## pyrochlore Tb2Hf2O7
r²SCAN results
volume: 13.1 Å³ per atom

## NaNiC2 in Amm2
r²SCAN results
volume: 12.6 Å³ per atom

## Fe8Co in I4/mmm
r2SCAN+rVV10 results
volume: 11.5 Å³ per atom

## rock-salt protactinium nitride
r²SCAN results
volume: 15.1 Å³ per atom

## Sc2TiCo5B2 in P4/mbm
r²SCAN results
volume: 11.4 Å³ per atom

## monoclinic tridymite (SiO2) in Cc
r²SCAN results
volume: 14.8 Å³ per atom
measured: volume = 14.74 Å³/atom (298 K, diffraction)

## Ti4N3 in Pm-3m
r²SCAN results
volume: 10.7 Å³ per atom

## NiAl15W8O48 in P312
HSE06 results
volume: 9.3 Å³ per atom

## FeSiB in Pnnm
r²SCAN results
volume: 10.8 Å³ per atom

## TlGeI3 in Pnma
r2SCAN+rVV10 results
volume: 35.9 Å³ per atom

## Li6Pt2N3 in Amm2
r²SCAN results
volume: 12.4 Å³ per atom

## MnF3 (manganese trifluoride) in C2/c
r2SCAN+rVV10 results
volume: 12.1 Å³ per atom
measured: volume = 12.55 Å³/atom (diffraction)

## Lu(SeO3)F in P-1, without spin polarization
r²SCAN results
volume: 15.5 Å³ per atom

## La2Ir2Si in C2/c
LDA results
volume: 20.6 Å³ per atom

## Ca3Ag3Zn8 in Immm
r2SCAN+rVV10 results
volume: 18.5 Å³ per atom

## CdIn4Sb4Se in Cm
r2SCAN+rVV10 results
volume: 33.4 Å³ per atom

## CaFe2O4-type BaHo2O4
r2SCAN+rVV10 results
volume: 15.2 Å³ per atom

## MnTi5Nb18O36 in P3
r2SCAN+U results
volume: 13.2 Å³ per atom

## InWO4 in P-1
r²SCAN results
volume: 14.5 Å³ per atom

## Ba2TaO4 in I4/mmm, no spin
r²SCAN results
volume: 16.0 Å³ per atom

## Be35NiSe36 in P1
r²SCAN results
volume: 18.1 Å³ per atom

## AgAuI4 in C2/c
r2SCAN+rVV10 results
volume: 33.6 Å³ per atom

## ZrNb in P4/nmm
r²SCAN results
volume: 20.6 Å³ per atom

## U8PtSb8Te7 in I4mm
r2SCAN+rVV10 results
volume: 28.3 Å³ per atom